Calculated properties

DFT-PBEsol gives Ir1 Ni3 Ta2 (space group R3̄m) an elastic constant C44 of 127.2 GPa, a Poisson's ratio (Hill average) of 0.299, a longitudinal speed of sound in a polycrystal of 5.363 km/s, a transverse speed of sound in a polycrystal of 2.869 km/s and an elastic Debye temperature of 403.0 K. In experiments on ScCuO2 (R-3m), the volume is 12.75 Å³/atom (diffraction). DFT (r2SCAN) predicts that rhombohedral ScCuO₂ has a volume of 12.7 Å³/atom. MACE-MPA-0 (machine-learned potential) predicts that Al1 Ir1 Mn1 Pt1 (space group F4̄3m) (remark: doubtful: the cell is unstable against strain in DFT) has an elastic constant C11 of 197.3 GPa, an elastic constant C12 of 227.2 GPa and an elastic constant C44 of 104.1 GPa. SevenNet-l3i5 (machine-learned potential) gives Ge3 Mg2 O8 (space group C2/m) a bulk modulus of 138 GPa.